{"formula": "monoclinic Al₅GaP₂As₄", "sg": "Cm", "xc": "PET-OMat-S (machine-learned potential)", "formation energy [eV/atom]": -0.50}
{"formula": "2H-TaS₂", "case": "nanosheet, 1-layer-thick film", "xc": "LDA", "remark": "doubtful: it includes the strain energy of another functional's geometry", "formation energy [eV/atom]": -1.17}
{"formula": "CdI2-type PtO₂", "case": "nanosheet, 1-layer-thick film", "xc": "PBE+D3(BJ)", "formation energy [eV/atom]": -0.34}
{"formula": "trigonal GeSiC", "sg": "P3m1", "xc": "PET-OMAD-S (machine-learned potential)", "formation energy [eV/atom]": 0.38}
{"formula": "orthorhombic ordered Ge₀.₂₅Si₀.₇₅", "sg": "Fmm2", "xc": "LDA", "formation energy [eV/atom]": 0.13}
{"formula": "trigonal Ga₂NAs", "sg": "P3m1", "xc": "r2SCAN", "remark": "doubtful: it includes the strain energy of another functional's geometry", "formation energy [eV/atom]": -0.18}
{"formula": "rhombohedral YBiSSe₂", "sg": "R3m", "case": "nanosheet, 1-layer-thick film", "xc": "PBE+D3(BJ)", "formation energy [eV/atom]": -1.17}
{"formula": "Fe6AlInC2", "sg": "Fm-3m", "xc": "PBEsol", "formation energy [eV/atom]": -0.12}
{"formula": "MnP-type RhGe", "experiment": "formation enthalpy = -110 kJ/mol (by direct synthesis calorimetry)", "xc": "PBE", "formation energy [eV/atom]": -0.54}
{"formula": "ZrV2Si6", "sg": "C222", "xc": "r2SCAN", "formation energy [eV/atom]": -0.40}
{"formula": "tetragonal BiOBr", "sg": "P4/nmm", "case": "sheet, 1 layer", "xc": "r2SCAN", "remark": "doubtful: it includes the strain energy of another functional's geometry", "formation energy [eV/atom]": -1.31}
{"formula": "monoclinic ordered Si₀.₂₅Ge₀.₇₅S₂", "sg": "C2", "xc": "PET-OMat-S (machine-learned potential)", "formation energy [eV/atom]": -0.35}